First-principles data

Task: estimate the rev-vdW-DF2 result for 1T-NbSe2 (P-3m1, trigonal).
Answer: mean density of states in a window of roughly ±0.2 eV centred on EF 0.580 states/eV per atom and Fermi-surface average of vF 4.825 10⁵ m/s

Q: What does r2SCAN+D3(BJ) give for C18H12N2S2 (P-1, triclinic) (at 8 GPa)?
A: The a is 3.212 Å, the length of lattice vector b is 7.201 Å, the c-axis length is 12.05 Å, the volumetric mass density is 1.938 g/cm^3, the average nearest-neighbor distance ⟨dNN⟩ is 1.177 Å and the shortest bond length from S to its first coordination sphere is 1.660 Å.

Q: What does DFT (PBEsol) give for TaFe3 (Pm-3m, cubic)?
A: The E_form is -0.08 eV/atom.

Q: What does DFT (PBEsol) give for Eu2STe (P4/mmm, tetragonal)?
A: The magnetization M is 3.48 μB/atom.

Task: estimate the DFT (PBEsol) result for Ca2LaInS4 (Imma, orthorhombic) (Imma order with 46% unlike pairs).
Answer: E_form -1.74 eV/atom

Task: estimate the DFT (PBEsol) result for CdZnSnO4 (Pmma) (-3% uniaxial strain along [001]) (remark: doubtful).
Answer: reciprocal of the direction-averaged inverse hole effective mass 3.043 m_0

Task: estimate the hybrid DFT (HSE06) result for SrSc2FeO6 (R-3, rhombohedral).
Answer: a 5.620 Å, c-axis length 13.69 Å, volumetric mass density 4.382 g/cm^3 and average nearest-neighbor distance ⟨dNN⟩ 1.992 Å

Task: estimate the DFT (r2SCAN) result for SrPb5Se6 (C2/m, monoclinic).
Answer: reciprocal of the direction-averaged inverse hole effective mass 0.333 m_0

Q: What does DFT (LDA) give for W2RuPt2Si4 (P3m1, trigonal)?
A: The mean density of states in a window of roughly ±0.2 eV centred on EF is 0.423 states/eV per atom.

Task: estimate the DFT (r2SCAN) result for Pb3Cu2SSe4 (R3m, rhombohedral).
Answer: mean atomic volume 22.9 Å3/atom

Q: What does DFT (r2SCAN) give for B-Nb2O5 (C2/c, monoclinic)?
A: The volumetric mass density is 5.226 g/cm^3, the average nearest-neighbor distance ⟨dNN⟩ is 1.859 Å, the a is 12.80 Å, the length of lattice vector b is 4.891 Å, the c-axis length is 5.576 Å and the angle β between the conventional lattice vectors a and c is 104.5 deg.
In the lab, it shows a density of 5.29 g/cm³ (B, X-ray) and a = 12.73 Å (crystal structure determination, on the paper's own axes).

Task: estimate the DFT (PBEsol) result for Ti2Ru2CoCuAl2 (P-4m2, tetragonal) (P-4m2 order with 67% unlike pairs).
Answer: calculated E_gap 0.00 eV

Task: estimate the DFT (PBEsol) result for Al5P2As3 (I-4m2, tetragonal) (at 2 GPa).
Answer: calculated E_gap 1.25 eV

Q: What does DFT (r2SCAN) give for Mg3P2O8 (Cmce, orthorhombic) (-2% biaxial strain in the (001) plane)?
A: The longest P bond length in the first coordination shell is 1.591 Å and the out-of-plane strain normal to (001) is 1.417 %.

Task: estimate the DFT (LDA) result for WHfS4 (P-6m2, hexagonal).
Answer: mean density of states in a window of roughly ±0.2 eV centred on EF 0.211 states/eV per atom

Q: What does DFT (PBEsol) give for HfTi2P4 (Immm, orthorhombic)?
A: The mean atomic volume is 15.1 Å3/atom.

Q: What does r2SCAN+rVV10 give for CSe2 (P42/mnm, tetragonal) (at 4.5 GPa)?
A: The volumetric change is -24.86 %.

Q: What does DFT (r2SCAN) give for cubic perovskite LaTiO3?
A: The mean atomic volume is 12.2 Å3/atom.
Measurements on it find a volume of 12.05 Å³/atom (diffraction).

Task: estimate the SevenNet-0 (machine-learned potential) result for Cs5KSb2 (P-6m2, hexagonal).
Answer: elastic stiffness c44 4.12 GPa, polycrystalline Poisson's ratio ν (Hill average) 0.298, polycrystalline P-wave velocity 2.139 km/s, isotropic aggregate VS 1.147 km/s and θD from elastic constants 100.6 K

Q: What does DFT (LDA) give for Ga2AlB2N5 (Imm2, orthorhombic)?
A: The conduction-band effective mass is 0.44 m_0.

Q: What does RS-DDH give for RbFeF6 (R-3, rhombohedral) (on the lattice of KFeF6)?
A: The calculated E_gap is 5.18 eV.

Task: estimate the r2SCAN+D3(BJ) result for C6H6BrN (P21/m, monoclinic) (remark: doubtful: two programs disagree under rVV10).
Answer: length of lattice vector b 6.457 Å
When C6H6BrN (P21/m) is measured, a = 6.189, b = 6.614, c = 7.835 Å (single crystal, 120 K, single-crystal X-ray diffraction, on the paper's own axes).

Task: estimate the DFT (r2SCAN) result for BaPtGe (P213, cubic).
Answer: mean density of states in a window of roughly ±0.4 eV centred on EF 0.274 states/eV per atom

Task: estimate the DFT (PBEsol) result for TlTe (I4/mcm) (remark: without LO-TO splitting).
Answer: highest optical phonon frequency at Γ 144 cm-1